Computed values

At the hybrid DFT (HSE06) level, a (112̄0) slab of trigonal ordered In₀.₅Al₀.₅P [P3m1] (t_film = 8.0 Å) shows an IP of 6.02 eV.

According to PBE+D3(BJ), an isolated sheet of monoclinic ordered Bi₂Se₀.₅S₂.₅ [Pm] (2 ML) (remark: doubtful) has an IP of 5.72 eV.

Measurements on SiO2 (amorphous) find an ionisation energy of 9.4 eV. At the DFT (r2SCAN) level, a (0001) slab of alpha-quartz silicon(IV) oxide (t_film = 5.5 Å) shows an IP of 8.63 eV.

At the DFT (r2SCAN) level, a (010) slab of monoclinic ordered Ga₀.₇₅Al₀.₂₅N [Cm] (t_film = 7.9 Å) shows an IP of 5.99 eV.

According to rSCAN, a (111) slab of cubic PbF₂ (plumbous fluoride) [Fm3̄m] (t_film = 6.9 Å) has an IP of 6.97 eV.

In the lab, the (110) surface of InP (F-43m) shows an ionisation energy of 5.85 eV ((110) face, photoemission). At the DFT (r2SCAN) level, a (110) slab of ZB indium monophosphide (t_film = 16.6 Å) shows an IP of 5.40 eV.

At the hybrid DFT (HSE06) level, a (112̄0) slab of rhombohedral BaHfN₂ [R3m] (t_film = 5.5 Å) shows an IP of 3.25 eV.

At the DFT (LDA) level, a (100) slab of orthorhombic HfO₄Sn [Cmmm] (t_film = 10.2 Å) shows an IP of 7.62 eV.

According to PBE0@PBE, a (100) slab of orthorhombic BrCs₃I₂ [Cmmm] (t_film = 6.3 Å) has an IP of 5.94 eV.

According to DFT-PBE, a (112̄0) slab of rhombohedral CHfOSr [R3m] (t_film = 3.4 Å) has an IP of 2.85 eV.

According to DFT (r2SCAN), a (112̄0) slab of trigonal CGe₇ [P3m1] (t_film = 9.5 Å) has an IP of 4.65 eV.

At the DFT (LDA) level, an isolated sheet of monoclinic HfSSe [P2₁/m] (1-layer-thick film) shows an IP of 5.94 eV.

At the DFT (LDA) level, a (112̄0) slab of rhombohedral AsGaInP [R3m] (t_film = 4.1 Å) shows an IP of 5.46 eV.

In experiments on SrSnO3 (Pnma), the ionisation energy is 7.923 eV (film, 11 nm, in situ UPS). According to DFT-PBE, a (001) slab of orthorhombic strontium tin oxide [Pnma] (t_film = 5.8 Å) has an IP of 5.23 eV.

At the DFT-PBEsol level, the (111) surface of diamond-cubic Ge [Fd-3m] (16.4 Å film, hydrogen-capped) shows an IP of 4.35 eV.

According to PBE+D3(BJ), an isolated sheet of rhombohedral InTe (indium(II) telluride) [R3m] (2 ML) has an IP of 5.04 eV.